{"compound": "CoP2O7", "space_group": "C2", "method": "DFT-HSE06", "remark": "doubtful: the run may have ended in a false, metastable or unconverged electronic or spin state", "calculated width of the largest electronic gap close to EF [eV]": 0.574, "calculated E_LUMO − E_HOMO [eV]": 0.000}
{"compound": "V5MnSi2", "space_group": "P-4m2", "system": "Ni substituting for Si, 1 in 8", "method": "DFT-r2SCAN", "a-axis lattice constant [Å]": 4.608, "cell length c [Å]": 4.629, "mean dopant–neighbour distance over the 12 closest atoms [Å]": 2.584, "volume change per atom [%]": -0.106}
{"compound": "Ag2HgGeTe4", "space_group": "I-42m", "system": "(100) surface, t_film = 15.8 Å", "method": "DFT-PBEsol", "E_surf [J m-2]": 0.39}
{"compound": "ordered Sc0.75In0.25N", "space_group": "Pmmn", "system": "(010) surface, t_film = 11.3 Å", "method": "DFT-HSE06", "ionisation energy [eV]": 4.29}
{"compound": "LiCuZnHfS4", "space_group": "P222", "method": "DFT-PBEsol", "B0 [GPa]": 62}
{"compound": "CoNiIr2", "space_group": "P4/mmm", "method": "DFT-r2SCAN", "magnetization M [μB/atom]": 0.97}
{"compound": "Pd2AuCu3", "space_group": "P4/mmm", "method": "DFT-HSE06", "near-Fermi-level density of states (DOS, window half-width ≈ 0.4 eV) [states/eV per atom]": 0.180}
{"compound": "InSnBi", "space_group": "P3m1", "system": "(11-20) surface, t_film = 3.4 Å", "method": "DFT-PBEsol", "E_surf [J m-2]": 0.45}
{"compound": "Mg2Ir3Sb", "space_group": "P-3m1", "system": "(10-10) surface, t_film = 11.5 Å", "method": "HISS", "remark": "doubtful: it includes the strain energy of another functional's geometry", "E_surf [J m-2]": 1.73}
{"compound": "Ti3MnPd4", "space_group": "P4/mmm", "method": "DFT-r2SCAN", "near-Fermi-level density of states (DOS, window half-width ≈ 0.4 eV) [states/eV per atom]": 0.581}
{"compound": "YScPd", "space_group": "P31m", "system": "In substituting for Sc, 1 in 9", "method": "DFT-PBEsol", "energy of substitution [eV]": -0.87}
{"compound": "cubic magnesium germanide", "system": "substitutional Zr on the Mg site, 1/16 substitution", "method": "SevenNet-l3i5 (machine-learned potential)", "energy of substitution [eV]": 0.55}
{"compound": "Ti2TaIr", "system": "(110) film, approximately 9 Å thick, with Rh on the outermost Ir sites", "method": "BLYP", "near-Fermi-level density of states (DOS, window half-width ≈ 0.2 eV) [states/eV per atom]": 1.022}
{"compound": "Ag2GeTe3", "space_group": "Cmc21", "system": "(110) surface, t_film = 13.2 Å", "method": "DFT-PBEsol", "ionisation energy [eV]": 4.89}
{"compound": "chalcopyrite cadmium tin arsenide", "system": "substitutional Zr on the Sn site, 25% Zr substitution", "measured": "undoped CdSnAs2 (I-42d): band gap 0.26 eV", "method": "DFT-r2SCAN", "calculated width of the largest electronic gap close to EF [eV]": 0.586, "calculated E_LUMO − E_HOMO [eV]": 0.586}
{"compound": "ordered In0.5Ga0.5P0.25Sb0.75", "space_group": "Amm2", "system": "neutral antisite Sb on the P sublattice, 32 atoms per supercell", "method": "DFT-r2SCAN", "average nearest-neighbor outward relaxation at the defect site [Å]": 0.199, "largest atomic shift in the host crystal [Å]": 0.212}